Calculated properties

Q: What does r2SCAN+rVV10 give for KAsS2 (R-3)?
A: The computed band gap is 2.03 eV.

Q: What does DFT-r2SCAN give for Ga₇Ni₂₁B (R-3)?
A: The computed band gap is 0.00 eV.

Task: estimate the r2SCAN+rVV10 result for Sn3GeSe4 (Pmc21) (no spin).
Answer: computed band gap 0.89 eV

Q: What does DFT-r2SCAN give for Be₇Co₄Ta₃B (Fm-3m)?
A: The computed band gap is 0.00 eV.

Task: estimate the DFT-HSE06 result for VO₂(OH)·H₂O (Pc).
Answer: computed band gap 3.76 eV

Task: estimate the DFT-HSE06 result for V3O7 (Cc).
Answer: computed band gap 2.24 eV

Task: estimate the DFT-HSE06 result for Ti₃Mg₂O₈ (P4₃32).
Answer: computed band gap 5.25 eV

Q: What does DFT-HSE06 give for Ga₂MgSiN₄ (Pmn2₁)?
A: The computed band gap is 4.45 eV.

Q: What does G0W0 with spin-orbit coupling give for K₃SbO (Cm)?
A: The computed band gap is 2.08 eV.

Task: estimate the r2SCAN+rVV10 result for NbAlCl₈ (P4₁).
Answer: computed band gap 2.72 eV

Q: What does DFT-HSE06 give for Au2In2SeF6 (Fd-3m)?
A: The computed band gap is 1.79 eV.

Q: What does G0W0 with spin-orbit coupling give for SiTeS (P-1)?
A: The computed band gap is 2.51 eV.

Task: estimate the DFT-HSE06 result for Ga3SnTe4 (C2/m).
Answer: computed band gap 0.99 eV

Q: What does HSE06+D3 give for GaBe₂CuTe₄ (I-4)?
A: The computed band gap is 1.59 eV.

Task: estimate the DFT-HSE06 result for Pb₂Ba₂As₂O (R-3m).
Answer: computed band gap 1.01 eV

Task: estimate the DFT-HSE06 result for Li2GeO3 (Cmc21).
Answer: computed band gap 5.67 eV
Experimentally, it has an optical gap of 6.0 eV.

Task: estimate the r2SCANh result for SnBe₆Zn₆CuS₁₄ (P1).
Answer: computed band gap 1.31 eV

Task: estimate the DFT-HSE06 result for La4Pd2HfTe8 (I-4).
Answer: computed band gap 1.24 eV

Task: estimate the r2SCAN+rVV10 result for InRe₃As₅Te (Fmm2).
Answer: computed band gap 0.00 eV

Q: What does DFT-HSE06 give for (CH4)8(CS2) (C2)?
A: The computed band gap is 4.87 eV.

Task: estimate the DFT-r2SCAN result for In₂VO₈As (Pmmn).
Answer: computed band gap 2.90 eV

Task: estimate the DFT-HSE06 result for Ga₂BeSiAs₄ (I-4).
Answer: computed band gap 1.69 eV

Task: estimate the DD-RSH-CAM with spin-orbit coupling result for GaBe₂GeSiN₅ (C222₁).
Answer: computed band gap 5.36 eV

Q: What does DFT-r2SCAN give for Zr₇C₃Se₆ (C2/m)?
A: The computed band gap is 0.00 eV.